C10H8ClN3O2 (P-1): theory against experiment

Volume
- calculated, r2SCAN+rVV10: 10.63 Å³/atom
- experiment: 11.29 Å³/atom (294 K, diffraction)